Calculated properties

Compound; Space group; System; measured; Functional; Remark; V/N [A^3/atom]
Cu2NiAl; #225; -; -; r2SCAN+rVV10; -; 11.6
SnS2; I-42d; -; -; PET-OMat-S+D3(BJ) (machine-learned potential); doubtful: it relaxed to a cell whose proportions differ from the given one's by over 8%; 26.4
CdCu2O3; P3m1; +0.8% biaxial strain in the (0001) plane; -; SevenNet-l3i5 (machine-learned potential); -; 13.5
Cs2Zn3N2Se; P6/mmm; -; -; DFT (LDA); -; 27.3
La2VMoN4; #187; biaxially strained by +1% in the (0001) plane; -; DFT-PBEsol; -; 12.2
tetragonal magnesium hydride; -; -; volume = 10.27 Å³/atom (diffraction); DFT-PBEsol; -; 10.0
Sr2CuTeO6 (strontium copper tellurate); #87; -; volume = 12.49 Å³/atom (diffraction); DFT-PBE; -; 13.1
Mg4H7F; Amm2; -1% uniaxial strain along [010]; -; PET-MAD-S 1.6 (machine-learned potential); -; 10.1
PbSiC2; #156; -; -; PET-OMAD-S (machine-learned potential); -; 14.0
C11b NbSi2; I4/mmm; -; NbSi2 (P6222): volume = 14.60 Å³/atom (diffraction); DFT (LDA); -; 14.3
WGeSi; #8; +3% axial strain in the [010] direction; -; DFT (LDA); -; 14.2
Sr2HfSnO6; #83; -; -; DFT-PBEsol; -; 13.4
high-temperature tetragonal niobium oxyphosphate; -; biaxially strained by -1% in the (001) plane; unstrained NbPO5 (P4/n): volume = 11.97 Å³/atom (diffraction); DFT-PBE; -; 12.5
dyscrasite (Ag3Sb); #25; -; volume = 18.69 Å³/atom (diffraction); PET-OMat-S (machine-learned potential); -; 20.2
CdSi2; #166; -; -; DFT-PBEsol; -; 19.6
Mg2PbSn2S5; I4/mmm; -1% biaxial strain in the (001) plane; -; PET-OMat-S (machine-learned potential); -; 22.7
TiWGe2Si2; C2; -; -; SevenNet-l3i5 (machine-learned potential); -; 15.0
Ba2LaNbO6; #225; -; Ba2LaNbO6 (C2/m): volume = 16.10 Å³/atom (diffraction); MACE-MPA-0 (machine-learned potential); -; 16.9
SnGeSi2O8; P3; +2.4% biaxial strain in the (0001) plane; -; DFT-PBE; -; 19.1
Ga3Al2AsSb4; #44; -; -; PET-OMat-S (machine-learned potential); -; 28.8
K6TaNbO16; C2; -1% biaxial strain in the (001) plane; -; MACE-MPA-0+D3(BJ) (machine-learned potential); -; 15.5
Cr2VWMn4; #166; biaxially strained by +0.75% in the (0001) plane; -; DFT-PBEsol; -; 11.6
In2GaSb3; #156; -; -; PET-OMat-S (machine-learned potential); -; 34.4
cubic potassium hexafluorosilicate; #225; -; volume = 14.95 Å³/atom (298 K, diffraction); DFT (LDA); -; 12.8
rhombohedral antimony; -; -; volume = 30.14 Å³/atom (diffraction); DFT (r2SCAN); -; 31.5
Cs4PbCl6; R-3c; -2.4% biaxial strain in the (11-20) plane; -; PET-OMAD-S (machine-learned potential); -; 35.8
Ga3Al2PSb4; Imm2; -; -; DFT-PBEsol; -; 27.0
In2NS; #166; -; -; DFT-PBE; -; 17.4
La3Y3TaNbO14; P1; -; -; DFT-PBEsol; -; 13.7
D022 NbPd3; #139; biaxially strained by -1.2% in the (100) plane; unstrained NbPd3 (I4/mmm): volume = 14.90 Å³/atom (diffraction); PET-OMat-S (machine-learned potential); -; 15.5
A15 V3Sn; #223; -; volume = 15.39 Å³/atom (diffraction); DFT (r2SCAN); -; 15.1
HfTiO4 (hafnium titanate); #109; -; -; DFT (LDA); -; 11.1